| Formula | Space group | Case | Method | Net moment [μB per atom] | lab value |
|---|---|---|---|---|---|
| CaIrO3 | Cmcm | +0.8% biaxial strain in the (001) plane | GGA-PBEsol | 0.11 | unstrained CaIrO3 (Cmcm): saturation moment per atom = 0.008 μB (polycrystal, 5 K, SQUID magnetometry) |